{"formula": "Mn6AuGaC2", "sg": "P4/mmm", "case": "biaxially strained by +1% in the (100) plane", "xc": "DFT-r2SCAN", "theoretical energy gap [eV]": 0.0}
{"formula": "rutile TiO2", "sg": "P42/mnm", "case": "+2% uniaxial strain along [100]", "xc": "DFT-PBE", "strain energy [meV per atom]": 1.862, "applied uniaxial stress (σ > 0 for tension) [GPa]": 2.892}
{"formula": "CdMg3O4", "sg": "Amm2", "xc": "PBEsol+D3", "theoretical minimum direct band gap [eV]": 1.693}
{"formula": "WPdGe", "sg": "P-62m", "xc": "MACE-MPA-0 (machine-learned potential)", "frequency of the lowest Γ-point optical mode (negative values denote imaginary frequencies) [cm^-1]": 58.36}
{"formula": "CdZnSe2", "sg": "P3m1", "case": "pressurized to 6 GPa", "xc": "DFT-PBEsol", "average volume per atom [Å³/atom]": 23}
{"formula": "V2Rh3Sn2As", "sg": "Pbam", "xc": "DFT-PBE", "heat of formation [eV per atom]": -0.3}
{"formula": "HgInAlTe4", "sg": "I-4", "case": "ε_[110] = -1.2%, uniaxial", "xc": "MACE-MPA-0 (machine-learned potential)", "strain energy [meV per atom]": 0.601, "applied uniaxial stress (σ > 0 for tension) [GPa]": -0.461}
{"formula": "A15 V3Ga", "sg": "Pm-3n", "xc": "DFT-PBE", "N(E) within ~0.2 eV of EF [states/eV per atom]": 1.805, "spin polarisation near the Fermi level [%]": -1.72, "largest local spin magnetic moment μ_spin [μB]": 0.109}
{"formula": "aluminum arsenide", "sg": "F-43m", "case": "at the lattice parameters of AlP", "xc": "DFT-PBE", "theoretical minimum direct band gap [eV]": 2.708, "lab value": "unstrained AlAs (F-43m): smallest direct gap 3.02 eV"}
{"formula": "LaRu4P12", "sg": "Im-3", "xc": "DFT-PBE", "average volume per atom [Å³/atom]": 16}
{"formula": "InCu7O4", "sg": "C2/m", "xc": "DFT-PBEsol", "heat of formation [eV per atom]": -0.4}
{"formula": "Lu2InN3", "sg": "Immm", "xc": "AM05", "electron effective mass m* [m_e]": 0.36}
{"formula": "Al4NSb3", "sg": "Amm2", "xc": "DFT-PBE", "theoretical energy gap [eV]": 0.0}
{"formula": "CrTiCN", "sg": "Cm", "case": "biaxially strained by -0.75% in the (001) plane", "xc": "r2SCAN+rVV10", "N(E) within ~0.4 eV of EF [states/eV per atom]": 0.162, "largest local spin magnetic moment μ_spin [μB]": 2.266}
{"formula": "β-Ge3N4", "sg": "P63/m", "case": "started as P63", "xc": "SevenNet-0 (machine-learned potential)", "heat of formation [eV per atom]": -0.1, "lab value": "Ge3N4 (phase not stated): formation enthalpy -15.1 kcal/mol (298 K)"}
{"formula": "β-silicon nitride", "case": "ε_[1-100] = -3%, uniaxial", "xc": "vdW-DF-cx", "theoretical energy gap [eV]": 3.9, "lab value": "unstrained Si3N4 (amorphous): band gap 5.0 eV (stoichiometric)"}
{"formula": "Sr2TiN2F2", "sg": "I4/mmm", "case": "pressurized to 10 GPa", "xc": "DFT-PBEsol", "theoretical minimum direct band gap [eV]": 0.362}
{"formula": "Sc5InN6", "sg": "P2/m", "case": "+1% uniaxial strain along [010]", "xc": "DFT-PBE", "first-shell N bond distance (max.) [Å]": 2.339, "mean transverse strain ε_trans [%]": -0.197}
{"formula": "HfPt3Se8", "sg": "C2/m", "xc": "PBE+D3(BJ)", "bulk modulus B [GPa]": 40}
{"formula": "Cd2SSe", "sg": "P3m1", "case": "P3m1 ordered phase, 50% dissimilar pairs", "xc": "DFT-PBEsol", "lattice parameter a [Å]": 4.204, "c-axis lattice parameter [Å]": 20.60, "density [g/cc]": 5.307, "average nearest-neighbour interatomic distance [Å]": 2.548}
{"formula": "NbCl2Br2", "sg": "Cm", "case": "pressurized to 6 GPa", "xc": "DFT-PBE", "theoretical energy gap [eV]": 0.7}
{"formula": "Ba2InGaO4F2", "sg": "I4/mmm", "xc": "DFT-HSE06", "theoretical energy gap [eV]": 3.3}
{"formula": "chalcopyrite copper aluminium diselenide", "xc": "DFT-r2SCAN", "density [g/cc]": 4.775, "average nearest-neighbour interatomic distance [Å]": 2.407, "lattice parameter a [Å]": 5.595, "c-axis lattice parameter [Å]": 11.04, "mean bond length between the Al site and its 4 nearest neighbours [Å]": 2.402, "lab value": "density 4.7 g/cm³ (chalcopyrite), a = 5.617, c = 10.922 Å (diffraction)"}
{"formula": "B1 chromium mononitride", "xc": "DFT-r2SCAN", "remark": "not the ground state", "N(E) within ~0.2 eV of EF [states/eV per atom]": 0.295, "mean magnitude of the group velocity on the Fermi surface [10⁵ m/s]": 2.772, "spin polarisation near the Fermi level [%]": 72.92, "largest local spin magnetic moment μ_spin [μB]": 2.875, "lab value": "ordered moment 2.4 μB (for Cr, in the orthorhombic phase below the Néel point, by neutron diffraction)"}